DFT results

Calculations on a 2D form of 3R-niobium disulphide (thickness 1 layer) with rev-vdW-DF2 yield a density of states N(E) averaged over approximately EF ± 0.2 eV of 0.923 states/eV per atom.
Calculations on face-centered cubic gold with WC yield a density of states N(E) averaged over approximately EF ± 0.2 eV of 0.298 states/eV per atom and an average band velocity magnitude at EF of 13.05 10⁵ m/s.
With DFT (PBEsol), we obtain for Ca4Li7Al (P2/m) (remark: doubtful) a ΔH_mix relative to CaAl2 (Fd-3m) and CaLi2 (Fd-3m) of 2.722 meV/atom.
With DFT (PBE), we obtain for a sheet of HfZrS4 (P2/m) (1 layer) an IP of 6.48 eV.
With WC, we obtain for the (001) facet of hafnium niobium oxide (HfNbO4) (I41/a) (film thickness 10.4 Å) (remark: doubtful: it includes the strain energy of another functional's geometry) an E_surf of 1.35 J/m2.
With SevenNet-l3i5+D3(BJ) (machine-learned potential), we obtain for FeSi-type cobalt monogermanide a highest zone-center phonon frequency of the computed cell of 281.0 cm-1.
Calculations on a substitutional Ga atom in face-centered cubic cobalt metal (on 1 of 27 sublattice sites) with DFT (PBE) yield an a of 3.526 Å, an avg. dopant–NN distance (12 neighbors) of 2.541 Å and a per-atom volume change ΔV/V0 of 0.637 %.
Calculations on a neutral Hf vacancy in HfGeO4 (Cmmm) (48-atom cell, from the pure elements) with DFT (r2SCAN) (remark: doubtful: it includes the strain energy of another functional's geometry) yield a formation energy of 16.96 eV.
Calculations on a 2D form of S2 Se2 Sn1 Ti1 with DFT (PBEsol) (remark: doubtful: it includes the strain energy of another functional's geometry) yield a heat of formation of -0.73 eV/atom.
With DFT (PBE), we obtain for the (001) surface of CoNiGeSi (P21) (4.6 Å film) an average nearest-neighbor distance of 2.351 Å, a geometric slab thickness excluding atomic radii of 3.288 Å and a smallest interatomic separation of 2.300 Å.
With r²SCAN+D3(BJ), we obtain for a neutral P vacancy (next to 1 Al, 1 Ga and 2 In) in InGaAlP3 (Cm) (36-atom cell) (remark: doubtful: the moment doesn't fit the electron count, so bands are partly filled on this k-mesh) a M_tot per cell of 0.889 μ_B and a highest spin magnetic moment among all atomic sites of 0.192 μ_B.
With DFT (r2SCAN), we obtain for Sn incorporated on the Ta sublattice in barium lanthanum tantalum oxide (Ba2LaTaO6) (R-3) (on 1 of 4 sublattice sites) a theoretical largest energy gap near the Fermi level of 4.095 eV and a theoretical electronic gap between occupied and empty levels of 0.000 eV.
With DFT (PBEsol), we obtain for C substituting for N (site 2 of 2) in beta-Sn3N4 (P63/m) (1 in 16) a theoretical electronic gap between occupied and empty levels of 0.023 eV.
With DFT (PBE), we obtain for the (010) facet of lithium tantalum niobium oxide (Li2TaNbO6) (Amm2) (film thickness 10.0 Å) an average nearest-neighbor distance of 1.896 Å, a geometric slab thickness excluding atomic radii of 9.244 Å and a smallest interatomic separation of 1.771 Å.
With DFT (PBE), we obtain for the (110) facet of intermetallic TaRu2Al (P4/mmm) (film thickness 8.8 Å) a work function of 4.66 eV.
Calculations on rock-salt ZrN (Fm-3m) with DFT (LDA) yield a density of states N(E) averaged over approximately EF ± 0.2 eV of 0.321 states/eV per atom and an average band velocity magnitude at EF of 10.54 10⁵ m/s.
Calculations on Pb8 S1 Se6 Te1 (P2/m) with rev-vdW-DF2 (remark: doubtful: the gap is so narrow that the bands may be inverted) yield an electron band mass of 0.13 m0.
Calculations on Al2 As4 Ga3 In1 N2 (Cm) with DFT (PBE) yield a heat of formation of -0.28 eV/atom.
Calculations on the (110) facet of chalcopyrite copper indium ditelluride (film thickness 6.7 Å) with PBEsol+D3 yield an IP of 4.85 eV.
With DFT (PBEsol), we obtain for the (10-10) facet of intermetallic NiZnSn2 (P-3m1) (film thickness 3.6 Å) an average nearest-neighbor distance of 2.516 Å, a geometric slab thickness excluding atomic radii of 1.907 Å and a smallest interatomic separation of 2.489 Å.
Experiment gives Cs2SiF6 (Fm-3m) a volume of 19.52 Å³/atom (diffraction). Calculations on caesium hexafluorosilicate (Fm-3m) with DFT (LDA) yield a mean atomic volume of 17.8 Å³ per atom.
Calculations on Ba4 Cl5 F3 (Pm) with DFT (PBEsol) yield a heat of formation of -3.09 eV/atom.
With MACE-MPA-0 (machine-learned potential), we obtain for L12 Ag3Au (Pm-3m) an isotropic shear modulus μ (Hill approximation) of 27.19 GPa, a Young's modulus E in the Hill approximation of 74.22 GPa and a mixing energy relative to Ag and Au in the Fm-3m structure of -42.72 meV/atom.
Calculations on the (100) facet of intermetallic AgIn (C2/m) (film thickness 4.9 Å) with vdW-DF-C09 (remark: doubtful) yield a density of states N(E) averaged over approximately EF ± 0.2 eV of 0.443 states/eV per atom.
Calculations on In substituting for Cd in SrCd (Pm-3m) (25% In) with WC+SOC yield a density of states N(E) averaged over approximately EF ± 0.4 eV of 0.653 states/eV per atom.
Calculations on the (001) facet of intermetallic Pt3Au (C2/c) (film thickness 6.9 Å) with DFT (PBEsol) yield an average nearest-neighbor distance of 2.744 Å, a geometric slab thickness excluding atomic radii of 4.923 Å and a smallest interatomic separation of 2.710 Å.
With DFT (PBE), we obtain for neutral antisite Se on the Pb sublattice (site 3 of 3) in lead tin selenide (Pb5Sn3Se8) (P2/m) (32-atom simulation cell) (remark: doubtful) a M_tot per cell of 0.186 μ_B and a highest spin magnetic moment among all atomic sites of 0.083 μ_B.
Calculations on tantalum niobium carbide (TaNb2C3) (Immm) with DFT (PBEsol) yield a mean bond length at the Nb site for 6-fold coordination of 2.228 Å.
With DFT (PBE), we obtain for neutral antisite Sn on the Se sublattice in Pb5 S4 Se2 Sn1 (P-1) (24-atom simulation cell) a theoretical electronic gap between occupied and empty levels of 0.000 eV.
With DFT (PBE), we obtain for Al1 As4 Ga1 In4 P2 (P1) a directionally averaged hole effective mass (harmonic mean) of 0.087 m0.
Calculations on In incorporated on the Si sublattice in kalsilite (KAlSiO4) (P63) (on 1 of 6 sublattice sites) with DFT (r2SCAN) yield an a of 5.237 Å, a lattice parameter c of 8.904 Å, an avg. dopant–NN distance (4 neighbors) of 2.011 Å and a per-atom volume change ΔV/V0 of 4.801 %.
Calculations on a neutral N-site vacancy in boron nitride (I-4m2) (32-atom simulation cell, -2% equibiaxial strain parallel to (001)) with DFT (PBE) yield a M_tot per cell of 1 μ_B and a highest spin magnetic moment among all atomic sites of 0.065 μ_B.